Calculated properties

ZrSiC2 (R3m) by GGA-PBEsol (remark: doubtful: the cell is unstable against strain in DFT) → C11 283.3 GPa, C12 94.07 GPa, C13 98.30 GPa, C33 363.1 GPa, C44 -17.62 GPa
Y3Au2, (100) film, about 8 Å thick, with Cu for the outermost Au by GGA-PBEsol → average nearest-neighbor distance 2.818 Å, geometric thickness (center to center of the outermost atoms) 6.088 Å, first-neighbor distance from a substitutional site to the film's host atoms 2.722 Å
K4ZnP2(11-20) (#166), 8.4 Å thick layer by GGA-PBE → computed E_g 0.36 eV
alpha-LiGaO2(11-20), 4.4 Å thick layer by MACE-MPA-0 (machine-learned potential) → γ_surf 1.54 J m-2
InBP2 (#160), Te on the P site (Te_P) (4-fold site), 1-in-14 replacement by AM05 → density of states N(E) averaged over approximately E_F ± 0.4 eV 0.208 states/eV per atom
BaAgBi (#194) by HSE → computed maximum gap around the Fermi energy 0.292 eV, computed HOMO-LUMO energy gap ΔE_HL 0.292 eV
CSi3 (#6), neutral O at an interstitial site (O_i), 24-atom simulation cell, C-rich chemical potentials by RPBE (remark: doubtful: it includes the strain energy of another functional's geometry) → formation energy -2.65 eV
RbGeCl3 (#11) by GGA-PBEsol → computed smallest direct gap 3.506 eV [measured: optical gap 3.9 eV (powder, UV-visible absorption edge)]